Simulation summary

Cu2InGaS4 (space group I-4) by DFT (PBEsol) => atomic volume 19.4 Å^3/atom
GePbSn2 (space group Pm) by DFT (PBE) => atomic volume 34.7 Å^3/atom
VC (space group P-6m2), +1% biaxial strain in the (0001) plane by WC => atomic volume 9.3 Å^3/atom [measured: unstrained VC (Fm-3m): volume 9.14 Å³/atom (diffraction)]
Bi2MgSn (space group R3m) by DFT-LDA => average Fermi velocity 4.147 10⁵ m/s
ZrFeH2 (space group Cmmm) by TPSS (remark: doubtful: it includes the strain energy of another functional's geometry) => formation enthalpy -0.22 eV atom⁻¹
Ag5Cu2In3 (space group Pm), -1.5% biaxial strain in the (001) plane by MACE-MPA-0 (machine-learned potential) => strain energy per atom 1.824 meV/atom, average in-plane stress (tensile positive) -0.997 GPa
Al6As5Sb (space group Cm) by DFT (PBEsol) => atomic volume 23.9 Å^3/atom
F7Li2MnNi (space group Imma) by PBE+U => cell length a 7.159 Å, lattice parameter b 10.24 Å, c-axis length 7.163 Å
Al2CoCu (space group R3m) by PET-OMat-S (machine-learned potential) => atomic volume 13.3 Å^3/atom
K (space group Im-3m) by DFT (PBEsol) => C44 2.89 GPa, direction-averaged ω_p 4.227 eV, ⟨ρλ⟩ (orientational average) 21.81 10⁻¹⁶ Ω m², ν_H 0.345 [measured: C44 1.88 GPa (cubic, single crystal, 295 K), plasma energy 3.94 eV (from optical plasma edge, core polarisation neglected), Poisson's ratio 0.35 (bcc, 298 K, annealed)]
Mo2W (space group P-3m1), +2.4% biaxial strain in the (0001) plane by DFT (PBEsol) => wavenumber of the lowest-lying optical phonon at the Brillouin zone centre (negative if imaginary) 163.0 1/cm
Cu2GaInO4 (space group P-3m1) by DFT (PBEsol) => cell length a 3.138 Å, c-axis length 11.54 Å, density 6.338 g/cc, average distance from each atom to its closest neighbor 1.899 Å, shortest O–neighbor distance in the first coordination shell 1.833 Å, largest O–ligand distance in the first coordination shell 2.047 Å
YSc2Ga2N5 (space group Imm2), on the lattice of YSc2In2N5 by r2SCAN+rVV10+SOC => electron band mass 0.17 m0
IrRh2Co9 (space group P-62m), +2.25% biaxial strain in the (0001) plane, other dimensions held by DFT (PBE) => degree of spin polarisation around E_F -39.68 %, largest atomic spin magnetic moment 1.809 μB, strain energy per atom 18.37 meV/atom, average in-plane stress (tensile positive) 10.71 GPa
Ge2ZrTiO6 (space group R3m), +1.2% uniaxial strain along [0001] by DFT (PBEsol) => theoretical lowest direct bandgap 2.615 eV
Ga2InP3 (space group Imm2) by WC => theoretical lowest direct bandgap 1.173 eV
InGaAlP3 (space group Cm), -4.5% uniaxial strain along [010] by DFT (PBE) (remark: doubtful) => one-third of the trace of the high-frequency dielectric tensor 9.899, mean long-wavelength refractive index 3.146
PbSi4Ge5 (space group I-4m2), -2% biaxial strain in the (001) plane by r2SCAN meta-GGA => strain energy per atom 8.433 meV/atom, average in-plane stress (tensile positive) -2.996 GPa
Cd6S3Se2Te (space group Cm) by DFT (PBEsol) => electron band mass 0.07 m0
Al6Cd4O12S (space group I-43m), -3% uniaxial strain along [111] by PET-OMat-S+D3(BJ) (machine-learned potential) => atomic volume 15.1 Å^3/atom
CdNa2Se2 (space group Ibam), on the lattice of Na2ZnSe2 by PBE0@PBE => theoretical lowest direct bandgap 3.035 eV
F10Pb3Ti (space group Pmmm) by PET-MAD-S 1.6 (machine-learned potential) (remark: without LO-TO splitting) => maximum zone-center phonon frequency (no LO-TO splitting) 515 1/cm
HgMg5Te6 (space group Cm) by HSE06@PBE => theoretical lowest direct bandgap 2.373 eV
C14 Fe2Hf, at 5 GPa by DFT (PBE) => magnetic moment 0.96 μB/atom [measured: Fe2Hf (Fd-3m) at ambient pressure: saturation moment per atom 1.12 μB (4.2 K, saturation magnetization)]